According to PET-MAD-S 1.6 (machine-learned potential), CsPtF6 (R-3m) has a ΔE_f of -1.95 eV atom⁻¹.

According to r2SCAN, HfZr3N (Pm-3m) has a Poisson's ratio (Voigt–Reuss–Hill average) of 0.269, a longitudinal wave velocity of the polycrystalline aggregate of 5.478 km s⁻¹, a speed of sound (shear waves, polycrystal) of 3.080 km s⁻¹ and a Debye temperature from elastic constants of 383.5 K.

According to HSE06+D3, SiSe (Cmc2_1) (remark: doubtful) has a cell volume per atom of 25.2 A^3/atom.

At the HSE06 level, Hg incorporated on the Tl sublattice in a sheet of CaTlI3 (1 in 6) (remark: doubtful) shows a conduction band minimum below the vacuum level of 4.63 eV.

At the r2SCAN+D3(BJ) level, the orthorhombic CaVO3(100) surface (8.0 Å film) shows a mean density of states in a window of roughly ±0.4 eV centred on E_F of 0.177 states/eV per atom, a DOS spin polarization near E_F of 97.77 % and a largest single-site spin moment (m_max) of 1.263 Bohr magnetons.

At the r2SCAN level, the FePt4Ni3(100) surface (I4/mmm) (3.8 Å film) (remark: doubtful) shows a DOS spin polarization near E_F of -59.34 %.

At the HISS+SOC level, the LaScO3(001) surface (P2_1/m) (12.8 Å film) shows a calculated min. direct gap of 5.448 eV. When bulk LaScO3 (Pnma) is measured, the band gap is 6.0 eV (onset of optical conductivity).

At the r2SCAN+rVV10 level, Ag incorporated on the Zn sublattice in Fe2ZnAl (I-4m2) (1 in 9) shows a mean density of states in a window of roughly ±0.4 eV centred on E_F of 0.520 states/eV per atom, a DOS spin polarization near E_F of -44.43 %, a net spin magnetization integrated over the cell of 45.1 Bohr magnetons and a largest single-site spin moment (m_max) of 2.707 Bohr magnetons.

At the TASK level, a sheet of Th2S2SeH2 (R-3m) (1 layer) shows a conduction band minimum below the vacuum level of 4.00 eV.

At the PBEsol level, Ag5CuAu (P2/m) shows a cell volume per atom of 15.9 A^3/atom.

According to r2SCAN, Pb incorporated on the Sn sublattice in HfZrSn (P4/nmm) (1 in 8) has a substitution energy E_sub of 0.68 eV.

At the SevenNet-l3i5 (machine-learned potential) level, the AcHO2(100) surface (P2_1) (4.2 Å film) (remark: doubtful) shows an E_surf of 0.45 J m⁻².

According to r2SCAN, the SrIrRh2Ga4(10-10) surface (R-3m) (6.1 Å film) has a mean density of states in a window of roughly ±0.2 eV centred on E_F of 0.545 states/eV per atom.

At the PET-MAD-S 1.6 (machine-learned potential) level, Hf12Ir3Pt (Fm-3) shows a ΔE_f of -0.52 eV atom⁻¹.

According to r2SCAN, the Ir4CoAl5(110) surface (P4/mmm) (4.2 Å film) has a mean density of states in a window of roughly ±0.2 eV centred on E_F of 0.537 states/eV per atom, a DOS spin polarization near E_F of -0.21 % and a largest single-site spin moment (m_max) of 1.594 Bohr magnetons.

At the MS-B86bl level, the Hf3RhAu2Al3(10-10) surface (P-62m) (5.8 Å film) (remark: doubtful: it includes the strain energy of another functional's geometry) shows an E_surf of 2.07 J m⁻².

At the r2SCAN level, Cd incorporated on the Sc sublattice in MgScNiCu (F-43m) (1 in 8) shows a mean density of states in a window of roughly ±0.4 eV centred on E_F of 0.574 states/eV per atom.

At the PET-OMat-S (machine-learned potential) level, CoRu2PtNi3 (Imm2) shows a speed of sound (shear waves, polycrystal) of 2.935 km s⁻¹ and a Debye temperature from elastic constants of 421.2 K.

At the PET-MAD-S 1.6 (machine-learned potential) level, a neutral Cu-site vacancy in Li2CuAs (P-3m1) (32-atom cell, from the pure elements) shows an E_f of 0.39 eV.

According to GW (G0W0@r2SCAN), the CoPTe(100) surface (Pca2_1) (11.6 Å film) has a calculated min. direct gap of 0.827 eV.

At the PET-OMAD-S (machine-learned potential) level, the Hf4MoPd3(110) surface (P4/mmm) (4.6 Å film) shows an E_surf of 1.67 J m⁻².

At the r2SCAN level, the (110) surface of FeCo5 (P4/mmm) (6.9 Å film) (remark: doubtful: it includes the strain energy of another functional's geometry) shows an E_surf of 2.46 J m⁻².

At the RS-DDH level, Zn incorporated on the Mg sublattice (4-fold site) in hexagonal Mg3BN3 (16.7% Zn) shows a calculated largest spacing between adjacent energy levels near the Fermi level of 3.120 eV and a calculated E_LUMO − E_HOMO of 3.120 eV.

According to PBEsol, Ti2Ru4Ni2AlSi3 (I4mm) (remark: doubtful: the cell and its end members may not have kept one structure) has a mixing energy relative to TiRu2NiAl2 and TiRu2NiSi2 in the P4mm structure of -23.83 meV atom⁻¹.